ScAl3N4 (#156) by DFT-LDA => electron effective mass m* 0.95 m₀
K2SnO3 (Pnma), +4.5% biaxial strain in the (100) plane by DFT (PBEsol) => average of the two in-plane principal stresses (tension taken as positive) 3.558 GPa
MnB4 (manganese tetraboride) (#71), FM ordering by r2SCAN meta-GGA => V/N 7.3 A^3/atom; vs observed: MnB4 (C2/m): volume 7.33 Å³/atom (diffraction)
Sb4SeTe5 (#1), +1% (010) biaxial strain by DFT-LDA => V/N 30.7 A^3/atom
ZnO (zinc monoxide) (#216), -0.5% (111) biaxial strain by DFT (PBE) => lattice parameter along the a axis 4.603 Å, mass density 5.541 g cm⁻³, ⟨dNN⟩ 1.993 Å, smallest first-neighbour distance of oxygen 1.993 Å, longest O bond length in the first coordination shell 1.995 Å, lattice strain perpendicular to the (111) planes 0.401 %; vs observed: unstrained ZnO (hexagonal (6mm), P63mc): density 5.68 g/cm³ (single crystal); unstrained ZnO (zinc-blende, F-43m): a = 4.47 Å
TaS2 (tantalum disulphide), two-dimensional (2D) nanosheet, in-plane εxx = εyy = -2% by DFT (PBE) => work function φ 5.87 eV
Sc3InGaN5 (#107) by DFT (PBEsol) => electron effective mass m* 0.26 m₀
beta-FeB (Pnma), -1.2% biaxial strain in the (100) plane by MACE-MPA-0 (machine-learned potential) => total energy per atom referenced to zero strain 3.653 meV/atom, average of the two in-plane principal stresses (tension taken as positive) -6.357 GPa